Simulation summary

crystal, symmetry, method, result, measured
Cs2ZnSiO4, "Fmm2, orthorhombic", r2SCANh, atomic volume 20.6 Å³/atom, -
tin monoxide (SnO), "R3c, rhombohedral", optB86b-vdW, atomic volume 20.1 Å³/atom, "SnO (P4/nmm): volume 18.13 Å³/atom (296 K, diffraction)"
Ta3NiSe, P4/nmm, r2SCAN+rVV10, formation energy with respect to competing phases 86 meV atom⁻¹; DOS at the Fermi level 0.47 per eV per atom, -
RbV2S2F, "P4/mmm, tetragonal", r2SCAN+rVV10, enthalpy of formation -1.71 eV per atom, -